ZrAl2PbO6 [P-3m1, #164]
functional: DFT (PBEsol)
cell volume per atom: 12.1 A^3/atom

SnZnTi2 [C2/m, #12]
functional: DFT (PBEsol)
cell volume per atom: 16.6 A^3/atom

GaSc7N8 [P4/mmm, #123]
functional: SG4
cell volume per atom: 11.0 A^3/atom

Pd4GeSi [P4mm, #99]
functional: vdW-DF3-opt2
cell volume per atom: 15.1 A^3/atom

Ta4GeSi [I422, #97]
functional: r2SCAN meta-GGA
cell volume per atom: 16.4 A^3/atom

Al2In4PSb5 [P3m1, #156]
functional: HSE06 hybrid DFT
cell volume per atom: 31.4 A^3/atom

Cu8NbTaTi2 [C2/m, #12], biaxial ε∥ = -2%, (010) plane
functional: DFT (PBEsol)
cell volume per atom: 12.6 A^3/atom

Na8SF6 [R-3]
functional: B3LYP+SOC
cell volume per atom: 16.3 A^3/atom

Hg4SSe3 [R-3m, #166]
functional: DFT (PBEsol)
cell volume per atom: 22.1 A^3/atom

trichromium silicide [Pm-3n, #223], biaxial ε∥ = -2%, (111) plane
functional: r2SCAN meta-GGA
cell volume per atom: 10.9 A^3/atom
measured: unstrained Cr3Si (Pm-3n): volume 11.81 Å³/atom (diffraction)

Al4Pd2Cu [Cmmm, #65]
functional: rev-vdW-DF2
cell volume per atom: 15.2 A^3/atom

Pd2TiZrSi4 [P4mm, #99]
functional: r2SCAN+SOC
cell volume per atom: 15.5 A^3/atom

MgBiSbF12 [P1]
functional: PET-MAD-S 1.6+D3(BJ) (machine-learned potential)
cell volume per atom: 13.3 A^3/atom

AlCoRuMn [F-43m, #216]
functional: mBEEF
cell volume per atom: 12.2 A^3/atom

MgTi3N2 [P6_3/mmc, #194]
functional: PET-MAD-S 1.6 (machine-learned potential)
cell volume per atom: 12.8 A^3/atom

PbNa2Sb2 [Ibam, #72]
functional: PET-OMat-S (machine-learned potential)
cell volume per atom: 34.2 A^3/atom

Pd4Ru2Sc3Zr3 [I4/mmm, #139], biaxial ε∥ = -1.6%, (110) plane
functional: r2SCAN+SOC
cell volume per atom: 17.4 A^3/atom

PbOsNbLi [F-43m, #216]
functional: HSE03
cell volume per atom: 16.3 A^3/atom

Ga3AgLa2 [P3m1, #156], under 1.5 GPa
functional: r2SCAN meta-GGA
cell volume per atom: 23.5 A^3/atom

ZnCa4 [I4/mmm, #139]
functional: r2SCAN+SOC
cell volume per atom: 35.2 A^3/atom

Ca4TeSe3 [R-3m, #166]
functional: r2SCAN+D3(BJ)-ATM+SOC
cell volume per atom: 27.2 A^3/atom

Ga2In3B2P7 [R3m, #160]
functional: DFT (PBEsol)
cell volume per atom: 19.7 A^3/atom

Hf2VN3 [Immm]
functional: BEEF-vdW
cell volume per atom: 11.0 A^3/atom

RuSbAs [Pmn21]
functional: HSE12
cell volume per atom: 18.6 A^3/atom